Simulation summary

Q: What does r²SCAN give for the (001) surface plane of Pd4Se (P-42_1c, tetragonal) (d_slab = 8.5 Å)?
A: The work function is 4.8 eV.

Q: What does GGA-PBE give for a Sb-on-Nb substitution (SbNb) in niobium(IV) carbide (F-43m, cubic) (substitution level 1/16)?
A: The density of states within about 0.4 eV of the Fermi level is 0.479 states/eV per atom.

Q: What does GGA-PBE give for a sheet of CaBr2?
A: The calculated widest gap near the Fermi level is 5.023 eV and the calculated gap between filled and empty levels is 5.023 eV.

Q: What does GGA-PBE give for Ta3NbO10 (Pm)?
A: The energy of mixing from Ta2O5 and Nb2O5 in the Pbam structure is 0.828 meV/atom.

Q: What does rev-vdW-DF2 give for GeSb2Se2Te2 (R3m, rhombohedral)?
A: The lattice constant a is 4.147 Å and the lattice constant c is 40.12 Å.

Q: What does PW91 give for the (110) surface plane of CuRu2Ti (P4/mmm, tetragonal) (d_slab = 4.3 Å)?
A: The work function is 4.1 eV.

In the lab, LiC6 (P6/mmm) shows a = 4.32, c = 3.7 Å (in situ neutron powder diffraction).
Task: estimate the GGA-PBEsol result for lithium-intercalated graphite (LiC6).
Answer: lattice constant a 4.310 Å, lattice constant c 3.649 Å, density 2.235 g/cm³, mean distance to the nearest neighbour 1.561 Å and shortest distance between two atoms 1.434 Å

Task: estimate the GGA-PBEsol result for the (10-10) surface plane of Sn2CuAu (P-3m1, trigonal) (d_slab = 3.7 Å).
Answer: mean distance to the nearest neighbour 2.614 Å, distance between the film's outermost nuclei 1.883 Å and shortest distance between two atoms 2.611 Å

Task: estimate the HSEsol result for a Cd-on-Al substitution (CdAl) (site 1 of 2) in ordered Ga0.5Al0.5N (P3m1, trigonal) (substitution level 1/8).
Answer: calculated widest gap near the Fermi level 2.631 eV, calculated gap between filled and empty levels 0.000 eV and largest spin moment on one atom 0.229 μB

Task: estimate the LDA result for the (11-20) surface of Ga2AlAs2Sb (P3m1) (10.3 Å film) (remark: doubtful: it includes the strain energy of another functional's geometry).
Answer: surface energy 0.7 J/m2

Task: estimate the GGA-PBE result for a neutral Hf vacancy (VHf) (6-fold site) in HfGe2N4 (R3m, rhombohedral) (28-atom host supercell, chemical potentials taken from the elemental phases) (remark: doubtful: it includes the strain energy of another functional's geometry).
Answer: formation energy 10.9 eV

Task: estimate the PET-OMAD-S (machine-learned potential) result for As substituting for Te in CdHgTe2 (P-4m2) (1 in 16).
Answer: substitution energy 0.9 eV

Q: What does GGA-PBE give for the (100) surface plane of ordered CoGe0.5Si0.5 (P2_1, monoclinic) (d_slab = 18.1 Å)?
A: The mean distance to the nearest neighbour is 2.342 Å, the distance between the film's outermost nuclei is 16.87 Å and the shortest distance between two atoms is 2.287 Å.

Q: What does TPSS give for the (100) surface plane of ZnHg2Te3 (Imm2, orthorhombic) (d_slab = 9.1 Å)?
A: The calculated smallest direct gap is 0.954 eV.

Task: estimate the GGA-PBEsol result for the (100) surface of Y2O2Te (I4/mmm) (9.7 Å film).
Answer: surface energy 1.3 J/m2

In the lab, bulk Sb2SeTe2 (alloy, R-3m) shows a band gap of 0.42 eV (98 K, FTIR).
Q: What does PBE+D4 give for a sheet of Sb2SeTe2 (R-3m, rhombohedral) (2 layers thick)?
A: The calculated smallest direct gap is 0.553 eV.